At the GGA-PBEsol level, SnGe2SiTe2S6 [P1] shows a volume of 27 Å³/atom.

At the r2SCAN+rVV10 level, strontium chromate (SrCrO4) [I41/a, No. 88] shows a volume of 14 Å³/atom. In the lab, SrCrO4 (P21/c) shows a volume of 14.26 Å³/atom (diffraction).